DFT results

r2SCAN run on rhombohedral Rh3Y2Ge (#166) finished: unit-cell edge length a = 5.571 Å, unit cell dimension c = 11.82 Å [measured: a = 5.552, c = 11.82 Å (X-ray diffraction)]
r2SCAN run on monoclinic GeSi8C (#8) finished: D(E) averaged from about 0.4 eV below to about 0.4 eV above E_F = 0.061 states/eV per atom
PET-OMat-S (machine-learned potential) run on rhombohedral AuPt2Sr4 (#166) finished: bulk modulus B = 38 GPa
SevenNet-l3i5 (machine-learned potential) run on monoclinic Cr3V4 (010) surface (#8), 7.2-Å-thick slab finished: γ_surf = 3.07 J m-2
r²SCAN+SOC run on orthorhombic PtLa2Ge3 (#25), Lu_La (next to 10 Ge and 2 Pt), 1 out of 8 (remark: doubtful: it includes the strain energy of another functional's geometry) finished: ΔE_sub = 0.93 eV
vdW-DF-cx run on Pt5Ag6, (100) film, about 9 Å thick ({211} on the underlying cubic axes), with Au for the outermost Pt finished: D(E) averaged from about 0.2 eV below to about 0.2 eV above E_F = 0.416 states/eV per atom
HSE06 run on A15 Nb3Sn (Pm-3n), Cu substituting for Nb, 1 in 24 finished: ΔE_sub = 0.53 eV
HSE06 run on Cs4RuO4 (I4/m), (100) surface, 12.8 Å film (remark: not the ground state) finished: mean nearest-neighbour distance = 2.291 Å, vertical distance between the film's topmost and bottommost nuclei = 12.34 Å, minimum interatomic distance = 1.852 Å
r²SCAN+SOC run on tetragonal GeSiC (100) surface (#109), 10.0-Å-thick slab (remark: doubtful: it includes the strain energy of another functional's geometry) finished: γ_surf = 1.24 J m-2
r2SCAN run on cubic Ag3AsO4 (#218), Cu_As, 1 out of 4 (remark: doubtful) finished: D(E) averaged from about 0.4 eV below to about 0.4 eV above E_F = 0.369 states/eV per atom, total magnetic moment per cell = 4.002 μB, maximum local spin moment = 0.929 μB
vdW-DF2 run on monoclinic Al2CaO4 (#11), Zr_Al (site 2 of 2), 1 out of 8 (remark: doubtful: it includes the strain energy of another functional's geometry) finished: ΔE_sub = 2.95 eV
BLYP run on Mg4Zn4SeTe7 (Pmm2) finished: directional harmonic mean hole mass ⟨1/m_h*⟩⁻¹ = 0.308 m_e
r2SCAN run on monoclinic Ga8N7P (#8) finished: calculated largest eigenvalue gap in the neighborhood of the Fermi level = 1.153 eV, calculated HOMO-LUMO gap = 1.153 eV
PBEsol run on tetragonal Cu8Si (#139) finished: bulk modulus B = 169 GPa
HSE06 run on TaCo4Cu (F-43m) (remark: doubtful: the run may have ended in a false, metastable or unconverged electronic or spin state) finished: D(E) averaged from about 0.4 eV below to about 0.4 eV above E_F = 0.496 states/eV per atom, spin polarization P close to the Fermi level = -34.05 %, maximum local spin moment = 1.936 μB
r²SCAN+SOC run on Ti2CAs (R-3m) finished: D(E) averaged from about 0.2 eV below to about 0.2 eV above E_F = 0.586 states/eV per atom, mean Fermi speed = 3.563 10⁵ m/s
HSE06 run on RhNb, slab model of the (101) surface, ca. 11 Å thick, outermost niobium exchanged for tantalum finished: work function = 4.54 eV
HSE03 run on tetragonal In2La4O (100) surface (#139), 12.2-Å-thick slab finished: D(E) averaged from about 0.2 eV below to about 0.2 eV above E_F = 0.754 states/eV per atom
optB86b-vdW run on orthorhombic SnVS4 (#31) finished: net magnetic moment μ = 0.13 μB per atom
r²SCAN+rVV10 run on L12 Rh3Sc (311) surface, 5.8-Å-thick slab finished: γ_surf = 2.68 J m-2
HSE12 run on monoclinic Bi2Ba5O2 (001) surface (#12), 15.5-Å-thick slab finished: ionization energy = 3.06 eV
r2SCAN run on Mo4Rh5Zn (P4/mmm), (110) surface, 5.8 Å film finished: work function = 4.58 eV
PBEsol run on Ti4GaC2As (P-6m2), (11-20) surface, 4.6 Å film finished: γ_surf = 2.44 J m-2
r2SCAN run on VRuCoPt (Pmmm), neutral Pt-on-V antisite, 32-atom cell finished: average outward breathing displacement of the defect's nearest neighbours = 0.045 Å, largest atomic shift in the host crystal = 0.081 Å
LDA run on cubic HfSeTe (110) surface (#216), 11.0-Å-thick slab (remark: doubtful: the gap is so narrow that the bands may be crossed or inverted) finished: calculated bandgap energy = 0.03 eV
MACE-MPA-0+D3(BJ) (machine-learned potential) run on monoclinic Te2O2SeS (#6) finished: average volume per atom = 20.5 Å^3/atom
r2SCAN run on rhombohedral Ga4NiCo2Ir (11-20) surface (#166), 6.2-Å-thick slab finished: net magnetic moment μ = 0.30 μB per atom
HSE06 run on MgCd4HgS6 (Cm) finished: unit-cell edge length a = 15.27 Å, cell parameter along the b axis = 4.152 Å, unit cell dimension c = 9.842 Å
MGGAC run on trigonal Zn3CdS2Te2 (11-20) surface (#156), 8.3-Å-thick slab finished: ionization energy = 6.10 eV
HSE06 run on trigonal Mo4W3Ta2 (#164), Hf_Mo (next to 1 Mo, 3 Ta and 4 W), 1 out of 16 (remark: doubtful: it includes the strain energy of another functional's geometry) finished: ΔE_sub = 0.83 eV
HSE06 run on tetragonal YSi2 finished: D(E) averaged from about 0.4 eV below to about 0.4 eV above E_F = 0.357 states/eV per atom
MS-PBEl run on BaPd2SnSb (P4/nmm), (100) surface, 4.7 Å film finished: D(E) averaged from about 0.2 eV below to about 0.2 eV above E_F = 0.735 states/eV per atom